Computed values

compound & symmetry & system & expt. & method & remark & result \\
\hline
S5Sb2Zn2 & Pc & - & - & r²SCAN+rVV10 & - & magnetic moment 0.0 μB per atom \\
CsSbZn & P63/mmc & - & - & r²SCAN+rVV10 & - & magnetic moment 0.0 μB per atom \\
CoK2O3 & Cmcm & - & - & r²SCAN+U & - & crystal density 2.85 g/cm3; energy relative to competing phases 31 meV atom⁻¹ \\
GeK8MgS16Sc6 & P2/m & - & - & HSE06 & - & crystal density 2.72 g/cm3 \\
BaCdPt & F-43m & - & - & r²SCAN+rVV10 & - & crystal density 8.26 g/cm3; energy relative to competing phases 196 meV atom⁻¹; cohesive energy (E_coh) 3.72 eV per atom; density of states at the Fermi level 0.46 per eV per atom \\
Cu2TaO4 & Cc & - & - & r²SCAN & - & mean atomic volume 12 Å3/atom \\
F7Mn2Mo & C2221 & - & - & r²SCAN+U & - & shear modulus G 25 GPa; modulus of elasticity 68 GPa \\
B2BeO4 & Cc & - & - & r²SCAN & - & mean atomic volume 7 Å3/atom \\
As2CdPb2 & R-3m & - & - & r²SCAN+rVV10 & - & crystal density 8.51 g/cm3; energy relative to competing phases 57 meV atom⁻¹; cohesive energy (E_coh) 2.81 eV per atom; density of states at the Fermi level 0.27 per eV per atom \\
Al3CCr3 & Fd-3m & - & - & PBEsol & the magnetic order is undecided & magnetic moment 0.0 μB per atom \\
CaCuFeLaO5 & P4mm & - & - & r²SCAN+U & - & maximum local magnetic moment 3.72 μB; magnetisation μ_0M 0.00 T; energy gain of the FM state over the most stable alternative spin configuration -142 meV per magnetic atom \\
AgAuIn2Te4 & P-42m & - & - & r²SCAN+rVV10 & - & E_f -0.3 eV per atom \\
hexagonal Cr5Si3 & P63/mcm & - & Cr5Si3 (I4/mcm): formation enthalpy -64 kcal/mol (298 K) & r²SCAN & - & E_f -0.2 eV per atom \\
MnSi2Zr & Immm & double counting: fixed, kelvin: 600 & - & PBEsol+DMFT at 600 K with a fixed double counting & - & magnetic-ion contribution to the states at the poorer edge of the DMFT gap (0 if there is no gap or a wide band sets it) 0.00 %; mean persistent Mn moment (DMFT) 1.10 μB \\
Co2F7La & P21 & - & - & r²SCAN+U & - & computed bandgap energy 3.8 eV \\
CsFeO2 & Pnma & (201) slab & - & r²SCAN+U & may be polar & surface energy σ 0.8 J/m2 \\
CuMoO4 & Pnma & - & - & r²SCAN+U+rVV10 & - & magnetic moment 0.0 μB per atom \\
AlAsO6Zn2 & Pbcm & - & - & r²SCAN+rVV10 & - & mean atomic volume 10 Å3/atom \\
BaZrSe3 & Pnma & - & - & r²SCAN+rVV10 & - & E_f -1.9 eV per atom \\
CuNi2Ti4V & P4/mmm & (100) slab & - & r²SCAN & - & surface energy σ 2.0 J/m2 \\
ordered PtIn1.5Al0.5 & Ibam & - & - & r²SCAN & - & E_f -0.7 eV per atom \\
BaC2O4·H2O & C2/m & - & volume 11.55 Å³/atom (293 K, diffraction) & r²SCAN+rVV10 & - & mean atomic volume 11 Å3/atom \\
Bi2Ge2S5 & Pnma & - & - & r²SCAN+rVV10 & - & E_f -0.3 eV per atom \\
AlO5RuV & P21/c & - & - & r²SCAN+U & - & crystal density 5.55 g/cm3; energy relative to competing phases 32 meV atom⁻¹ \\
LaN2W & P4/mmm & - & - & r²SCAN & - & crystal density 10.09 g/cm3; cohesive energy (E_coh) 6.55 eV per atom; density of states at the Fermi level 0.315 per eV per atom \\
FePdSb4 & P21212 & - & - & r²SCAN & - & mean atomic volume 22 Å3/atom \\
BaFe12O19 & P63/mmc & transition: Curie & Curie temperature 450 °C, or 723 K (ceramic) & HSE06 fit to orders, Monte Carlo & - & T_C from J_ij fitted to HSE06 energies of spin configurations 620 K \\
C2CoNa3O7 & P1 & - & - & r²SCAN+U & - & crystal density 2.55 g/cm3 \\
CaNNi & P42/mmc & - & volume 14.98 Å³/atom (diffraction) & r²SCAN & - & mean atomic volume 15 Å3/atom \\
HfAl4 & Cmcm & no spin & - & r²SCAN & - & crystal density 5.69 g/cm3; cohesive energy (E_coh) 4.46 eV per atom; density of states at the Fermi level 0.274 per eV per atom \\
O4PY & I41/a & - & - & r²SCAN & - & E_f -3.2 eV per atom \\
MoO7SbY & P-3 & - & - & r²SCAN+rVV10 & - & magnetic moment 0.0 μB per atom \\